DFT results

We ran PET-OMAD-S (machine-learned potential) on Cs2Sn2Cl3Br3 (Pmm2) and found that its volume per atom is 35.8 A^3/atom.
We ran GGA-PBEsol on orthorhombic gallium aluminum arsenide (Ga2AlAs3) (Imm2) and found that its volume per atom is 22.8 A^3/atom.
We ran r2SCAN meta-GGA on Mg6Sb3As (R-3m) (at 1 GPa) and found that its volume per atom is 26.9 A^3/atom.
We ran MACE-MPA-0 (machine-learned potential) on trigonal copper mercury oxide (CuHgO2) (P3m1) and found that its volume per atom is 14.5 A^3/atom.
When L12 NbZn3 is calculated with GGA-PBE, the volume per atom is 15.3 A^3/atom. In experiments on it, the volume is 15.22 Å³/atom (diffraction).
When monoclinic platinum nickel silicide (PtNi3Si4) (Pm) is calculated with GGA-PBE, the volume per atom is 13.0 A^3/atom.
When B1 InN is calculated with r2SCAN meta-GGA, the volume per atom is 12.6 A^3/atom. In experiments on InN (P63mc), the volume is 15.39 Å³/atom (diffraction).
When zinc-blende PbSe is calculated with rev-vdW-DF2, the volume per atom is 40.0 A^3/atom. In the lab, PbSe (Fm-3m) shows a volume of 28.71 Å³/atom (diffraction).